Simulation summary

LDA run on tetragonal BiSn3Rh4Sr2 in P-4m2, neutral Sn(Rh) center (site 2 of 3), pure-element reservoirs, 30-atom supercell (remark: doubtful: it includes the strain energy of another functional's geometry) finished: formation energy E_f = 0.74 eV
AM05 run on tetragonal Hg4CdSe2Te3 in I-4m2 finished: formation enthalpy = -0.26 eV atom⁻¹
HISS run on triclinic Sn3Ta2SSe9 in P1, neutral V(Se) center (site 1 of 9), 30 atoms per supercell finished: computed largest energy gap near the Fermi level = 0.329 eV, computed gap between the highest occupied and lowest unoccupied levels = 0.329 eV
r2SCAN run on orthorhombic RhIrTi2 in Cmcm, (001) surface, film 8.5 angstroms in thickness finished: surface energy γ = 2.33 J m⁻²
r2SCAN+D3(BJ)-ATM+SOC run on cubic In2Mg6N in Fm-3m, (111) surface, film 5.1 angstroms in thickness (remark: doubtful) finished: work function = 3.99 eV
HSE06 run on C49 TiSi2 in Cmcm finished: density of states within about 0.4 eV of the Fermi energy = 0.212 states/eV per atom
HSE06 run on CoMn2O6, neutral Co(Mn) center in a sheet, 27 atoms per supercell (remark: not the ground state) finished: electron affinity (EA) = 6.68 eV
PBEsol run on hexagonal MnGe in P6/mmm, (10-11) surface, film 10.8 angstroms in thickness finished: work function = 4.65 eV
PBEsol run on rhombohedral Cd8LuS9 in R3m, dopants far apart (remark: doubtful) finished: defect pairing energy (negative when pairing is favourable) = 0.312 eV
SG4 run on hexagonal In2Mg in P-62m, (10-10) surface, film 9.7 angstroms in thickness (remark: doubtful) finished: density of states within about 0.2 eV of the Fermi energy = 0.565 states/eV per atom
LAK run on GeSi7 in Pmn21, Sn substituting for Ge, 1 in 4 (remark: doubtful: it includes the strain energy of another functional's geometry) finished: ΔE_sub = 0.70 eV
r2SCAN run on tetragonal MnKSb in P4/nmm, (100) surface, film 9.1 angstroms in thickness (remark: not the ground state) finished: magnetic moment per atom = 1.55 μB/atom
r2SCAN run on orthorhombic AlLaO3 in Imma finished: V/N = 10.9 Å3/atom; vs observed: AlLaO3 (Pm-3m): volume 11.08 Å³/atom (diffraction)
HSE06 run on TaPt2 in I4/mmm, (110) surface, 7.2 Å film finished: work function = 4.88 eV
r2SCAN run on ScAlN2 in R3m, S substituting for N (next to 4 Sc), 1 in 16 finished: unit-cell parameter a = 3.278 angstrom, c-axis lattice parameter = 32.98 angstrom, average distance from the dopant site to its 4 nearest neighbors = 2.427 angstrom, volume change per atom = 3.142 %
PET-OMAD-S (machine-learned potential) run on monoclinic Cu6Cs2S2TeSe in Cm finished: bulk modulus B0 = 18 GPa